Calculated properties

Within DFT (PBEsol), a hexagonal C2 Nb1 V1(11-20) slab in P-6m2 (9.1 Å slab) is found to have a work function φ of 3.91 eV.
A 2D sheet of alpha-tin monoselenide (layer count 3) was studied in RPBE+SOC, where its conduction band minimum below the vacuum level equals 3.46 eV. In experiments on SnSe (orthorhombic (GeS-type, Pnma)), the electron affinity is 4.03 eV ((100) face, photoemission plus optical absorption).
Within DFT (PBE), a neutral silicon vacancy defect (site 6 of 6) in monoclinic ordered Si0.5Ge0.5 in Cm (germanium-rich, 36 atoms/cell) (remark: doubtful: it includes the strain energy of another functional's geometry) is found to have a formation energy E_f of 1.92 eV.
Within HSE06@PBE, a sheet of SnGe2S3Se3 in P31m (2 layers) (remark: doubtful) is found to have a conduction band minimum below the vacuum level of 5.20 eV.
Ba2ZrTiO6 in P4mm was studied in DFT (PBEsol), where its cell parameter a equals 5.730 Å and its c-axis length equals 4.168 Å.
A neutral yttrium self-interstitial in tetragonal In1 N4 Sc1 Y2 in I4/mmm (32-atom supercell, elemental reference states) was studied in MACE-MPA-0 (machine-learned potential), where its formation energy E_f equals 6.43 eV.
a tetragonal ordered Hf0.5Zr0.5O2(110) slab in I4_1/a (3.6 Å slab) was studied in HSE03, where its IP equals 6.95 eV.
a tetragonal Al2 Ni1 Ru1(110) slab in P4/mmm (8.4 Å slab) was studied in RPBE, where its work function φ equals 4.68 eV.